Calculated properties

compound & space group & system & lab value & method & average volume per atom [A^3/atom] \\
\hline
Al$_7$P$_5$Sb$_2$ & R3m, no. 160 & - & - & PET-OMat-S (machine-learned potential) & 23.2 \\
Zr$_3$MoIr$_2$ & Cmmm, no. 65 & - & - & PET-MAD-S 1.6 (machine-learned potential) & 18.1 \\
stannite Cu$_2$HgGeS$_4$ & - & - & volume = 19.84 Å³/atom (diffraction) & AM05 & 20.0 \\
AgAlP$_2$Se$_5$S & P1, no. 1 & - & - & rVV10 & 23.8 \\
Al$_3$As$_2$P & P3m1, no. 156 & - & - & GGA-PBEsol & 22.0 \\
Ta4NbW & C2/m & - & - & HSE & 17.7 \\
FrLiHgTe$_2$ & I$\bar{4}$m2, no. 119 & - & - & GGA-PBEsol & 33.2 \\
rock-salt ZrC & Fm-3m & +2% uniaxial strain along [111] & unstrained ZrC (Fm-3m): volume = 12.98 Å³/atom (298 K, diffraction) & rev-vdW-DF2 & 13.1 \\
Ba$_2$LaSbO$_6$ & Fm$\bar{3}$m, no. 225 & - & - & r2SCAN+D3(BJ) & 16.1 \\
Na$_2$ZrF$_6$ & P$\bar{6}$2m, no. 189 & - & Na2ZrF6 (P21/c): volume = 13.34 Å³/atom (diffraction) & PET-MAD-S 1.6 (machine-learned potential) & 11.1 \\
Hg$_4$SeTe$_3$ & P3m1, no. 156 & - & - & WC & 33.5 \\
Ta4Nb2Mo5W & I4/mmm & - & - & PET-OMat-S (machine-learned potential) & 16.9 \\